HSE06@PBE run on hexagonal Ba₂H₃NO₆ (P6̄2m), -1% uniaxial strain along [0001] finished: computed minimum vertical band gap = 4.469 eV
MS2 run on monoclinic Cu₅Ni (C2/m), -2.25% biaxial strain in the (001) plane finished: cell volume per atom = 10.8 Å³/atom
PBE+D3(BJ) run on tetragonal In₂Te₃ (I4₁/amd) finished: cell volume per atom = 29.4 Å³/atom; vs expt.: In2Te3 (F-43m): volume 35.18 Å³/atom (diffraction)
DFT (PBE) run on Ba2MnFeO6 (P4/mmm) finished: density of states N(E) averaged over approximately EF ± 0.2 eV = 0.297 states/eV per atom, spin polarisation near the Fermi level = 59.40 %, maximum local spin moment = 2.986 μ_B